Computed values

Compound, Space group, System, Functional, Result, experiment
1T-HfS2, P-3m1, (0001)-plane biaxial strain: -2%, LDA, computed minimum vertical band gap 1.522 eV, -
C14 Laves phase NbFe2, P63/mmc, +2.25% shear strain between [0001] and [1-100], PBEsol, net spin moment 0.72 Bohr magnetons per atom, -
HfNb2N3, P2/m, -, PET-OMat-S (machine-learned potential), compression modulus 267 GPa, -
ordered Hf0.5Zr0.5O2, Pc, (001)-plane biaxial strain: -1%, GLLB-SC, computed minimum vertical band gap 7.370 eV, -
ZrWSe2Te2, P2/m, -, PBE+D3(BJ), density of electronic states g(E) within roughly 0.2 eV on either side of the Fermi level 0.556 states/eV per atom, -
rock-salt CsBr, Fm-3m, at 3 GPa, GW (G₀W₀@PBE), computed E_gap 7.10 eV, CsBr (Pm-3m) at ambient pressure: band gap = 7.3 eV
Al2NP, P3m1, -1% biaxial strain in the (0001) plane, r2SCAN, volume per atom 14.7 Å^3/atom, -
Ag5CuSn2, Pmm2, -1.5% [100] uniaxial strain, MACE-MPA-0 (machine-learned potential), volume per atom 18.6 Å^3/atom, -